Simulation summary

RuMgO$_{3}$ (space group No. 15)
functional: DFT (PBE)
cell volume per atom: 11.7 Å3/atom

ordered In$_{0.5}$Ga$_{0.25}$Al$_{0.25}$Sb (space group No. 156)
functional: DFT (PBE)
calculated energy gap: 0.00 eV

ordered Ga$_{0.5}$Al$_{0.5}$As (space group No. 156), -0.8% biaxial strain in the (0001) plane
functional: HSEsol
calculated minimum direct band gap: 1.566 eV

ordered Sn$_{0.5}$Ge$_{0.25}$Si$_{0.25}$O$_{2}$ (space group No. 47)
functional: DFT (PBE)
lowest zone-center optical phonon frequency (negative if imaginary): -72.13 1/cm

Zr$_{3}$S$_{4}$ (space group No. 65), +3% biaxial strain in the (100) plane
functional: DFT (PBE)
remark: doubtful
E$_{strain}$: 16.30 meV/atom

B2 AlNi (space group No. 221)
functional: r2SCAN meta-GGA
electronic density of states near the Fermi level (within about 0.2 eV): 0.400 states/eV per atom
mean Fermi velocity ⟨v$_{F}$⟩: 7.551 10⁵ m/s
free-carrier plasma energy averaged over all directions: 7.336 eV
direction-averaged ρλ: 7.283 10⁻¹⁶ Ω m²

NiCuF$_{4}$ (space group No. 65), +1.5% uniaxial strain along [100]
functional: DFT (PBE)
remark: doubtful
maximum first-shell bond length around fluorine: 2.086 angstrom
average strain perpendicular to the loading direction: -0.452 %

Ni$_{6}$PtFe (space group No. 123)
functional: PET-OMat-S (machine-learned potential)
G$_{VRH}$: 89.16 GPa
polycrystalline Young's modulus (Hill): 231.8 GPa
elastic tensor component C$_{11}$: 264.7 GPa
elastic tensor component C$_{12}$: 158.2 GPa
elastic tensor component C$_{13}$: 155.5 GPa
elastic tensor component C$_{33}$: 269.7 GPa

ZnPtMg$_{2}$ (space group No. 123)
functional: DFT (PBE)
remark: doubtful
mean Fermi velocity ⟨v$_{F}$⟩: 9.520 10⁵ m/s

Cu$_{2}$O (space group No. 224)
functional: GLLB-SC
electron band mass: 0.76 m₀
expt.: electron mass 0.98 m_e

AlSc$_{2}$N$_{3}$ (space group No. 119)
functional: DFT (PBEsol)
static relative permittivity: 11.9

PbV$_{3}$ (space group No. 194), +1% biaxial strain in the (0001) plane
functional: r2SCAN meta-GGA
cell volume per atom: 16.3 Å3/atom
expt.: unstrained PbV3 (Pm-3n): volume 15.04 Å³/atom (diffraction)

Ge$_{2}$HfN$_{4}$ (space group No. 6), +4.5% biaxial strain in the (010) plane
functional: DFT (PBEsol)
length of lattice vector a: 8.471 angstrom
unit cell dimension b: 3.133 angstrom
unit-cell parameter c: 8.679 angstrom
calculated density: 6.096 g/cm³
mean NN distance: 1.915 angstrom
shortest N–neighbor distance in the first coordination shell: 1.884 angstrom

MnPSe$_{3}$ (space group No. 148)
functional: DFT-LDA
electron band mass: 1.55 m₀

BiAgLi$_{2}$ (space group No. 225)
functional: DFT (PBE)
K$_{0}$: 40 GPa

hcp Cu, -1% biaxial strain in the (0001) plane
functional: GFN1-xTB (tight binding)
remark: without LO-TO splitting
highest optical phonon frequency at Γ: 144 1/cm

ordered Ge$_{0.6}$Si$_{0.4}$ (space group No. 160), -2.4% biaxial strain in the (0001) plane, other dimensions held
functional: GFN1-xTB (tight binding)
calculated energy gap: 0.00 eV
expt.: Ge0.6Si0.4 (alloy, amorphous): optical gap 1.53 eV (film, hydrogenated (about 10 at.% H), E04 gap (absorption 10^4 cm-1), photothermal deflection spectroscopy)

ordered Cd$_{0.25}$Mg$_{0.75}$S$_{0.75}$Te$_{0.25}$ (space group No. 156), +2% biaxial strain in the (0001) plane
functional: GW (G0W0 from PBE)
calculated minimum direct band gap: 2.343 eV

B2 AlIr (space group No. 221), at 8 GPa
functional: DFT (PBE)
remark: doubtful
electronic density of states near the Fermi level (within about 0.2 eV): 0.259 states/eV per atom
mean Fermi velocity ⟨v$_{F}$⟩: 4.656 10⁵ m/s

Ni3Cu5 (space group P2/m), +1.5% biaxial strain in the (010) plane
functional: DFT (PBE)
remark: doubtful
electronic density of states near the Fermi level (within about 0.2 eV): 0.857 states/eV per atom

brannerite-type V$_{2}$ZnO$_{6}$, -2.4% uniaxial strain along [010]
functional: r2SCAN meta-GGA
length of lattice vector a: 9.373 angstrom
unit cell dimension b: 3.413 angstrom
unit-cell parameter c: 6.686 angstrom
calculated density: 4.411 g/cm³
mean NN distance: 1.743 angstrom
shortest V–neighbor distance in the first coordination shell: 1.675 angstrom
expt.: V2ZnO6 (monoclinic ambient phase, C2/m): a = 9.265, b = 3.524, c = 6.589 Å (300 K, powder XRD, on the paper's own axes); unstrained V2ZnO6 (C2): density 4.38 g/cm³ (single crystal, X-ray density)

TiSiO$_{4}$ (space group No. 5)
functional: MACE-MPA-0+D3(BJ) (machine-learned potential)
cell volume per atom: 18.4 Å3/atom

W$_{2}$MoSe$_{9}$ (space group No. 65)
functional: DFT (PBE)
cell volume per atom: 32.8 Å3/atom

Ba2ZrTiO6 (space group P4/mmm), -0.8% biaxial strain in the (100) plane
functional: rigid-ion Morse (force field)
E$_{strain}$: 1.955 meV/atom
avg. in-plane stress (+ = tension): -2.877 GPa

CrFeO3 (space group R3c)
functional: SCAN
net magnetic moment μ: 0.00 μ_B/atom

I$_{2}$O$_{5}$ (space group No. 14), +1.5% biaxial strain in the (010) plane
functional: vdW-DF-C09
electron band mass: 0.80 m₀

ordered GaTe$_{0.25}$Se$_{0.375}$S$_{0.375}$ (space group No. 156)
functional: PBE+D3(BJ)
remark: doubtful: the gap is so narrow that the bands may be crossed or inverted
calculated minimum direct band gap: 0.118 eV

ordered Zn$_{0.5}$Cd$_{0.5}$Te (space group No. 160), +0.75% biaxial strain in the (0001) plane
functional: DFT (PBE)
length of lattice vector a: 4.553 angstrom
unit-cell parameter c: 44.33 angstrom
calculated density: 5.420 g/cm³
mean NN distance: 2.744 angstrom
shortest Zn–neighbor distance in the first coordination shell: 2.674 angstrom
maximum first-shell bond length around zinc: 2.750 angstrom

AlY$_{3}$N$_{4}$ (space group No. 166), on the lattice of Sc3AlN4
functional: MACE-MPA-0 (machine-learned potential)
lowest zone-center optical phonon frequency (negative if imaginary): 150.7 1/cm

ordered Sn$_{0.75}$Ge$_{0.25}$O$_{2}$ (space group No. 148)
functional: PW91
calculated energy gap: 0.56 eV

MnSc$_{4}$Si$_{3}$ (space group No. 140)
functional: DFT (PBE)
net magnetic moment μ: 0.23 μ_B/atom

CuNaSe (space group No. 129)
functional: PET-OMat-S (machine-learned potential)
cell volume per atom: 19.2 Å3/atom
expt.: volume 19.11 Å³/atom (diffraction)